- Ga₅N₂As₃ (space group Imm2): r2SCAN volume 17 Å³ per atom
- KSbS₂ (space group P3̄m1): HISS volume 26 Å³ per atom
- Ir₅Au (space group P4/mmm): r2SCAN volume 15 Å³ per atom
- Ga₅AlAs₂Sb₄ (space group P3m1): HSE06 volume 27 Å³ per atom
- BaSr2ZrAl2O9 (space group P-3m1): HSE06 volume 12 Å³ per atom
- ordered Na₀.₅Li₀.₅MgI₃ (space group Cm): PBEsol volume 36 Å³ per atom
- MgPd5Te (space group P4/mmm): LAK volume 18 Å³ per atom
- ordered AlAs₀.₄Sb₀.₆ (space group R3̄m), (112̄0) biaxial strain, ε = -3%: PET-OMAD-S (machine-learned potential) volume 20 Å³ per atom
- Ba2ZnSn (space group Fm-3m): HSE12+SOC volume 37 Å³ per atom
- La5YAu4Cd2 (space group I4mm): r2SCAN volume 27 Å³ per atom
- MgAgGaTe₃ (space group Cm): PBEsol volume 31 Å³ per atom
- SrBiBS₄ (space group C2/m), (100) biaxial strain, ε = +1.2%: MACE-MPA-0 (machine-learned potential) volume 24 Å³ per atom
- NbSi₄C₅ (space group I4̄): HSE06 volume 11 Å³ per atom
- Mg₂ZnCd₃Se₄Te₂ (space group P1): PET-OMAD-S (machine-learned potential) volume 28 Å³ per atom
- Hg3CdSe2Te2 (space group R3m): r2SCAN+D4 volume 32 Å³ per atom
- NaAg2Cl3 (space group Immm): r2SCAN volume 23 Å³ per atom
- ordered Cd₀.₂₅Hg₀.₂₅Zn₀.₅S (space group R3m), ε_[112̄0] = -4.5%, uniaxial: PBEsol+U volume 21 Å³ per atom
- ordered Cd₀.₈Mg₀.₂S₀.₆Te₀.₄ (space group R3m): HISS+SOC volume 28 Å³ per atom
- γ-titanium aluminide, ε_[001] = -3%, uniaxial: HISS volume 16 Å³ per atom
- RbNaCdTe2 (space group I-4m2): r2SCAN+D3(BJ) volume 34 Å³ per atom
- RbCs₂TeH (space group P4/mmm): LDA volume 35 Å³ per atom
- Sr₄Te₃ (space group R3̄m), ε_[112̄0] = +2%, uniaxial: PBEsol volume 40 Å³ per atom
- Ba₂AuN (space group R3̄m): PET-OMat-S (machine-learned potential) volume 30 Å³ per atom
- AlN (space group F-43m), -1% biaxial strain in the (001) plane: MEAM (force field) volume 10 Å³ per atom [expt.: unstrained AlN (P63mc): volume = 10.43 Å³/atom (diffraction)]
- TaW2MoCo2 (space group Fmm2): r2SCAN volume 14 Å³ per atom
- BaZrP2O8 (space group P-3m1): HSE06 volume 15 Å³ per atom
- ordered Mg₀.₅Zn₀.₅O (space group R3m), ε_[112̄0] = -3%, uniaxial: rigid-ion Morse (force field) volume 12 Å³ per atom
- chalcopyrite ZnSiP2 (space group I-42d), +1% biaxial strain in the (100) plane: PET-OMAD-S (machine-learned potential) volume 19 Å³ per atom
- ordered Mg₀.₂₅Hg₀.₂₅Zn₀.₅Se (space group P4̄m2): PBEsol+D3(BJ) volume 24 Å³ per atom
- MgTiAu₄ (space group Cmmm): HSE06 volume 17 Å³ per atom
- La₂Ag₃AuSi₄ (space group C222), pressurized to 1.5 GPa: PBEsol volume 19 Å³ per atom
- Ca₂MgN₂ (space group C2/m): r2SCAN+D3(BJ)-ATM volume 17 Å³ per atom